Computed values

Task: estimate the PBEsol result for ordered Sn0.5Si0.5O2 [Cmmm] (-1.5% biaxial strain in the (010) plane).
Answer: cell parameter a 6.181 angstrom, unit-cell parameter b 6.460 angstrom, unit-cell parameter c 2.912 angstrom, mass density 6.020 g cm⁻³, mean distance to the closest neighbouring atom 1.816 angstrom and d_min(Sn–first shell) 1.991 angstrom

Q: What does r2SCAN give for Cd2Zn4S3Te3 [Cm] (+2% biaxial strain in the (001) plane)?
A: The cell parameter a is 14.12 angstrom, the unit-cell parameter b is 4.264 angstrom, the unit-cell parameter c is 11.57 angstrom, the mass density is 5.099 g cm⁻³, the mean distance to the closest neighbouring atom is 2.472 angstrom and the d_min(Te–first shell) is 2.608 angstrom.

Task: estimate the PBEsol result for Al1 O6 Sr2 Ta1 [P4/mmm].
Answer: cell parameter a 3.927 angstrom, unit-cell parameter c 7.809 angstrom, mass density 6.608 g cm⁻³ and mean distance to the closest neighbouring atom 2.082 angstrom

Q: What does rVV10 give for Al1 B3 N4 [C2/m]?
A: The cell parameter a is 9.136 angstrom, the unit-cell parameter b is 5.270 angstrom, the unit-cell parameter c is 6.718 angstrom, the mass density is 2.571 g cm⁻³, the mean distance to the closest neighbouring atom is 1.504 angstrom and the ∠(a, c) of the conventional cell is 112.8 °.

Task: estimate the PBEsol result for SnSi6C7 [R3m].
Answer: cell parameter a 3.148 angstrom, unit-cell parameter c 54.31 angstrom, mass density 3.968 g cm⁻³ and mean distance to the closest neighbouring atom 1.897 angstrom

Q: What does PBEsol give for YSc4GaN6 [P4mm] (+1% uniaxial strain along [001])?
A: The cell parameter a is 3.181 angstrom, the unit-cell parameter c is 13.81 angstrom, the mass density is 5.018 g cm⁻³, the mean distance to the closest neighbouring atom is 2.158 angstrom, the d_min(N–first shell) is 2.024 angstrom and the maximum first-shell N–neighbour separation r_max is 2.548 angstrom.

Q: What does r2SCAN give for Al3 In1 N6 Sc2 [Cm] (-4.5% biaxial strain in the (001) plane)?
A: The cell parameter a is 9.655 angstrom, the unit-cell parameter b is 2.910 angstrom, the unit-cell parameter c is 9.501 angstrom, the mass density is 5.114 g cm⁻³, the mean distance to the closest neighbouring atom is 2.012 angstrom and the d_min(N–first shell) is 1.950 angstrom.

Task: estimate the PBEsol result for Mg2HgZnO4 [P4mm].
Answer: cell parameter a 2.984 angstrom, unit-cell parameter c 10.11 angstrom, mass density 6.984 g cm⁻³ and mean distance to the closest neighbouring atom 2.057 angstrom

Q: What does PBEsol give for Ag1 Co1 Cu1 Sn1 [F-43m] (at 2.5 GPa)?
A: The cell parameter a is 6.134 angstrom, the mass density is 10.04 g cm⁻³, the mean distance to the closest neighbouring atom is 2.656 angstrom, the d_min(Ag–first shell) is 2.656 angstrom, the maximum first-shell Ag–neighbour separation r_max is 2.656 angstrom and the ΔV/V0 is -1.735 %.

Q: What does PBE give for ordered In0.5Ga0.5N [Pmc2_1]?
A: The cell parameter a is 3.382 angstrom, the unit-cell parameter b is 5.914 angstrom, the unit-cell parameter c is 5.515 angstrom, the mass density is 6.399 g cm⁻³ and the mean distance to the closest neighbouring atom is 2.023 angstrom.

Task: estimate the PBE result for C12 Fe5 Y8 [C2/m].
Answer: cell parameter a 27.73 angstrom, unit-cell parameter b 3.568 angstrom, unit-cell parameter c 7.211 angstrom and ∠(a, c) of the conventional cell 91.40 °

In the lab, Si2N2O (Cmc21) shows a = 8.843, b = 5.473, c = 4.835 Å (diffraction, on the paper's own axes). In the lab, unstrained Si2N2O (orthorhombic, Cmc21) shows a density of 2.81 g/cm³ (theoretical (full) density).
Q: What does PBEsol give for sinoite (Si2N2O) (-1.2% biaxial strain in the (010) plane)?
A: The cell parameter a is 8.824 angstrom, the unit-cell parameter b is 5.551 angstrom, the unit-cell parameter c is 4.809 angstrom, the mass density is 2.825 g cm⁻³, the mean distance to the closest neighbouring atom is 1.664 angstrom and the d_min(O–first shell) is 1.628 angstrom.